Compound; Space group; Case; experiment; Method; Volume per atom [Å³/atom]
Ni₄B₃; C2/c, no. 15; -1% biaxial strain in the (100) plane; unstrained Ni4B3 (C2/c): volume = 8.52 Å³/atom (diffraction); PBE; 8.4
VS2; Pa-3; +2% biaxial strain in the (001) plane; -; PBEsol; 16.4